Computed values

L21 MnFe2Al, (110)-oriented surface, 6.0-Å-thick slab; r²SCAN+rVV10 (remark: not the ground state); total magnetic moment per atom: 1.9 μB per atom
FrLiWO4 [I-4], neutral O_i center, supercell size: 28 atoms, reference: pure elements; LAK (remark: doubtful: it includes the strain energy of another functional's geometry); E_form: 2.3 eV
Hf3Ti2Pt3 [P6_3/mcm], neutral B_i center, calculated in a cell of 32 atoms; SCAN; mean density of states in a window of roughly ±0.4 eV centred on EF: 0.805 states/eV per atom
Nb3Ag2 [I4/mmm], (110) surface, 9.5 Å film; HISS (remark: doubtful: it includes the strain energy of another functional's geometry); E_surf: 1.8 J m-2
TaMoS3Te [P2/m], freestanding sheet, N = 2 layers; rVV10; cleavage energy Ecl: 0.5 J m-2
Ti3Ir2In3 [P-62m], (10-10) surface, 12.6 Å film; HSE06; mean density of states in a window of roughly ±0.2 eV centred on EF: 0.403 states/eV per atom
MnAlB [C2/m], (010)-oriented surface, 8.7-Å-thick slab; PBEsol; work function φ: 4.5 eV
BaCdOPo [P6_3mc]; PET-MAD-S 1.6 (machine-learned potential); cell volume per atom: 29 Å³ per atom
CuIn2 [Fm-3m]; LDA; cell volume per atom: 20 Å³ per atom
SnGe5 [P3m1], neutral Sn_Ge center (site 5 of 10), Sn-rich limit, 48-atom supercell; MACE-MPA-0 (machine-learned potential); E_form: 0.2 eV
SnSe5 [C2/m], freestanding sheet, layer count 1; HSE12s; E_vac − E_VBM: 6.2 eV
BaCa2ZnSe4 [Cmcm]; r2SCAN; lattice parameter along the a axis: 4.214 Å; length of lattice vector b: 14.27 Å; lattice parameter c: 14.58 Å
Ru3Pt2Ni [Cm]; r2SCAN (remark: without LO-TO splitting); highest phonon wavenumber at q = 0 (without LO–TO splitting): 253 1/cm
calcium hexafluorotitanate [Fm-3m], (001)-oriented surface, 8.2-Å-thick slab; SOGGA; theoretical band gap: 4.9 eV
Nb6Cu7 [R-3m], (10-11)-oriented surface, 12.6-Å-thick slab; HISS; mean density of states in a window of roughly ±0.2 eV centred on EF: 0.660 states/eV per atom
Pd2AgCuIn [R3m], neutral V_Ag center, calculated in a cell of 35 atoms; optPBE-vdW; mean density of states in a window of roughly ±0.4 eV centred on EF: 0.543 states/eV per atom
Zr2Ga [P6_3/mmc], (10-10)-oriented surface, 12.5-Å-thick slab; HSE12s; theoretical band gap: 0.0 eV; vs measured: bulk Zr2Ga (C16, I4/mcm): band gap = 0 eV (a metal, no gap)
TiTa5Al2C4 [P3m1], Ga_Al center (next to 6 Al and 6 Ta), 1/8 substitution; PET-OMAD-S (machine-learned potential); energy of substitution: 0.1 eV
Ru5Rh [Cm], (010) surface, 5.4 Å film; r2SCAN; mean density of states in a window of roughly ±0.2 eV centred on EF: 1.443 states/eV per atom
silver aluminate [Pna2_1]; HISS; theoretical largest spacing between adjacent energy levels near the Fermi level: 3.250 eV; theoretical energy gap between occupied and unoccupied states: 3.250 eV; vs measured: band gap = 2.83 eV
In4Ga2AlP7 [R3m], Mg_In center (site 3 of 4), 1/12 substitution; r²SCAN+rVV10; energy of substitution: 0.2 eV
In2BAs3 [P3m1], Ga_In center (site 4 of 4), 1/16 substitution; HISS; theoretical energy gap between occupied and unoccupied states: 0.046 eV
Cs2Zn2STe2 [C2/m]; MS0 (remark: doubtful: it includes the strain energy of another functional's geometry); formation enthalpy: -0.9 eV atom⁻¹
magnesium orthogermanate [Pbam], (010)-oriented surface, 4.5-Å-thick slab; HSE06; conduction band minimum below the vacuum level: 2.3 eV
BaSr5Pd4Cd4 [C2]; PBEsol (remark: doubtful: it relaxed to a cell whose proportions differ from the given one's by over 8%); formation enthalpy: -0.4 eV atom⁻¹
Ta3Sn [Pm-3n], Au substituting for Sn, 1 in 8; HSE06; energy of substitution: 0.7 eV
MgAg2Cu, slab cut parallel to the (110) plane, thickness t ≈ 11 Å; r2SCAN; mean density of states in a window of roughly ±0.2 eV centred on EF: 0.308 states/eV per atom
Sr3AsP [P3m1]; N12 (remark: doubtful: it includes the strain energy of another functional's geometry); ΔH_mix relative to Sr3P2 (P-3m1) and Sr3As2 (P-3m1): 5.007 meV/atom
RhPtGa4 [P4/mmm], neutral Pt_Rh center, supercell size: 48 atoms, reference: pure elements; HSE06 (remark: doubtful: it includes the strain energy of another functional's geometry); E_form: -0.3 eV
Ti2GeO6 [C2/c]; PBEsol; lowest optical phonon frequency at Γ (imaginary shown as negative): 14.86 1/cm
In5As2P2Sb [P1]; MACE-MPA-0 (machine-learned potential); formation enthalpy: -0.2 eV atom⁻¹
CaBiSbO4 [Cm]; PBEsol (remark: doubtful); directionally averaged hole effective mass (harmonic mean): 2.035 m_0